First-principles data

compound & symmetry & system & functional & remark & result & measured \\
\hline
HfZrC$_2$ & P4/mmm, #123 & Sc$_\text{Zr}$, 1 of 8 replaced & PET-OMat-S (machine-learned potential) & - & substitution energy 1.0 eV & - \\
SnGeSi(010) & Cm, #8 & 6.3-Å-thick slab passivated with hydrogen & DFT (PBEsol) & - & IP 4.7 eV & - \\
Zr$_2$VN$_3$ & P-3m1, #164 & - & DFT-LDA & doubtful & density of electronic states g(E) within roughly 0.2 eV on either side of the Fermi level 0.511 states/eV per atom & - \\
RuCo$_6$(100) & C2/m, #12 & d$_{slab}$ = 7.8 Å & DFT (PBEsol) & - & surface formation energy 3.2 J/m2 & - \\
ZnCd3O4 & P-43m & - & r2SCAN meta-GGA & doubtful: it includes the strain energy of another functional's geometry & formation energy per atom -1.2 eV atom⁻¹ & - \\
Pb$_2$SO$_5$ & C2/m, #12 & - & SevenNet-l3i5 (machine-learned potential) & - & formation energy per atom -1.4 eV atom⁻¹ & formation enthalpy = -1157.4 kJ/mol, or -1.4995 eV/atom (lanarkite, 298.15 K) \\
Co$_2$NiPtSi$_8$ & P2/m, #10 & - & PET-OMat-S (machine-learned potential) & - & shear sound speed (polycrystalline) 2.700 km/s; Debye temperature (elastic) 378.9 K & - \\
ZrTa$_2$C$_3$ & P-3m1, #164 & neutral H$_\text{i}$, supercell size: 36 atoms & DFT (PBEsol) & - & density of electronic states g(E) within roughly 0.4 eV on either side of the Fermi level 0.277 states/eV per atom & - \\
NbWO$_4$(010) & Cmmm, #65 & d$_{slab}$ = 7.1 Å & DFT (PBE) & - & vacuum work function 5.3 eV & - \\
Si$_2$CGe & R3m, #160 & - & DFT (PBEsol) & - & density of electronic states g(E) within roughly 0.2 eV on either side of the Fermi level 0.241 states/eV per atom; average Fermi velocity 8.324 10⁵ m/s & - \\
Mg6SiGe2 & Immm & - & DFT (PBEsol) & - & formation energy per atom -0.2 eV atom⁻¹ & - \\
In$_2$AlSb$_3$ & P3m1, #156 & neutral Al$_\text{i}$, 24-atom supercell, referenced to the pure elements & DFT (PBEsol) & - & E$_f$ 1.6 eV & - \\
SnP(110) & I4mm, #107 & d$_{slab}$ = 8.1 Å & DFT-LDA & doubtful & density of electronic states g(E) within roughly 0.2 eV on either side of the Fermi level 0.565 states/eV per atom & - \\
RuNiGeSi & P21 & (001) surface, 9.5 Å film & DFT (PBE) & - & surface formation energy 1.5 J/m2 & - \\
beta-KBiS$_2$(11-20) & - & d$_{slab}$ = 6.2 Å & HSE06@PBE & - & theoretical E$_{gap}$ 1.4 eV & KBiS2 (R-3m): optical gap = 1.55 eV (at room temperature, by diffuse reflectance, on a powder) \\
Ge$_3$Si$_5$ & P3m1, #156 & neutral V$_\text{Ge}$ (site 3 of 3), 32-atom cell, Ge-rich growth conditions & vdW-DF-cx & doubtful: it includes the strain energy of another functional's geometry & E$_f$ 2.9 eV & - \\
PtNiSi$_2$(010) & Pmn2$_1$, #31 & d$_{slab}$ = 10.8 Å & r2SCAN meta-GGA & - & surface formation energy 1.9 J/m2 & - \\
Nb$_2$AlC MAX phase & - & - & DFT (PBE) & - & formation energy per atom -0.6 eV atom⁻¹ & - \\
D019 Ti3Ga & P63/mmc & - & r²SCAN+SOC & doubtful: it includes the strain energy of another functional's geometry & formation energy per atom -0.4 eV atom⁻¹ & - \\
In$_2$S$_3$ & R-3m, #166 & 2D form, 1L nanosheet & PBE+D3(BJ) & - & theoretical E$_g$^dir 1.266 eV & bulk In2S3 (β, I41/amd): smallest direct gap = 2.03 eV (300 K, optical) \\
NbW(010) & Cmmm, #65 & d$_{slab}$ = 4.6 Å & BLYP & - & vacuum work function 3.7 eV & - \\
FeCoB(110) & Fmmm, #69 & d$_{slab}$ = 7.1 Å & LDA (VWN) & - & net magnetization 1.0 Bohr magnetons per atom & - \\
Ni2SiO4 & Fd-3m & Ga substituting for Si, 1 in 4 & MS2 & doubtful: it includes the strain energy of another functional's geometry & substitution energy 3.3 eV & - \\
In$_4$TeSe$_2$S & Cm, #8 & 2D form, 1L nanosheet & PET-OMAD-S+D3(BJ) (machine-learned potential) & - & formation energy per atom -0.3 eV atom⁻¹ & - \\
Bi$_2$Sb$_2$Se$_3$Te$_3$ & Cm, #8 & neutral H$_\text{i}$, 30-atom supercell, referenced to the pure elements & PBE+D3(BJ) & - & E$_f$ 1.2 eV & - \\
NbAsO$_5$ & Pnma, #62 & - & DFT (PBE) & - & formation energy per atom -2.0 eV atom⁻¹ & - \\
Ta$_2$O$_5$(010) & Pmmn, #59 & d$_{slab}$ = 13.1 Å & HSE06@PBE & - & theoretical E$_g$^dir 3.844 eV & bulk Ta2O5 (Amm2): band gap = 4.0 eV (powder, diffuse reflectance) \\
AlGa$_2$N$_3$ & Fmm2, #42 & 2D form, 3-layer & PBEsol0 & - & EA 2.6 eV & - \\
Hf$_2$Sn$_2$S$_3$Se$_5$ & Cm, #8 & 2D form, 1L nanosheet & PBE+D3(BJ) & - & energy of cleavage 0.4 J/m2 & - \\
La$_2$Ni$_2$In & P4/mbm, #127 & neutral Ni$_\text{In}$, supercell size: 30 atoms & DFT (PBEsol) & - & density of electronic states g(E) within roughly 0.4 eV on either side of the Fermi level 0.711 states/eV per atom & - \\
monoclinic WP$_2$ & - & - & DFT (PBEsol) & - & formation energy per atom -0.5 eV atom⁻¹ & - \\
AuAg$_3$(001) & Pmmn, #59 & d$_{slab}$ = 10.0 Å & PET-OMat-S (machine-learned potential) & - & surface formation energy 0.7 J/m2 & - \\